At the r2SCAN level, YRuGa2 (#62) shows a dω/dP of the highest-frequency Γ-point mode of 3.85 cm⁻¹ per GPa, a mode Grüneisen parameter of the highest-frequency zone-center phonon of 1.65, a dω/dP of the highest Raman-active mode of 3.85 cm⁻¹ per GPa, a lowest mode Grüneisen parameter among Γ-point phonons above 50 cm⁻¹ of -1.76, a bulk modulus K under hydrostatic loading of 117 GPa and a highest Γ-point phonon frequency without LO–TO splitting of 273 cm⁻¹. At the r2SCAN level, MgHgTe2 (I-42d) shows a dω/dP of the highest-frequency Γ-point mode of 10.82 cm⁻¹ per GPa, a mode Grüneisen parameter of the highest-frequency zone-center phonon of 1.64, a dω/dP of the highest Raman-active mode of 10.82 cm⁻¹ per GPa, a lowest mode Grüneisen parameter among Γ-point phonons above 50 cm⁻¹ of -1.08, a bulk modulus K under hydrostatic loading of 39 GPa and a highest Γ-point phonon frequency without LO–TO splitting of 255 cm⁻¹. According to r2SCAN, barium zinc niobate (#164) has a dω/dP of the highest-frequency Γ-point mode of 6.32 cm⁻¹ per GPa, a mode Grüneisen parameter of the highest-frequency zone-center phonon of 1.19, a dω/dP of the highest Raman-active mode of 5.61 cm⁻¹ per GPa, a lowest mode Grüneisen parameter among Γ-point phonons above 50 cm⁻¹ of 0.42, a bulk modulus K under hydrostatic loading of 148 GPa and a highest Γ-point phonon frequency without LO–TO splitting of 785 cm⁻¹. In experiments on it, the highest zone-centre phonon is 783.7 cm⁻¹ (powder, 295 K, Raman). At the r2SCAN level, YNi2Ga5 (#71) shows a dω/dP of the highest-frequency Γ-point mode of 3.20 cm⁻¹ per GPa, a mode Grüneisen parameter of the highest-frequency zone-center phonon of 1.09, a dω/dP of the highest Raman-active mode of 4.00 cm⁻¹ per GPa, a lowest mode Grüneisen parameter among Γ-point phonons above 50 cm⁻¹ of 1.09 and a bulk modulus K under hydrostatic loading of 107 GPa.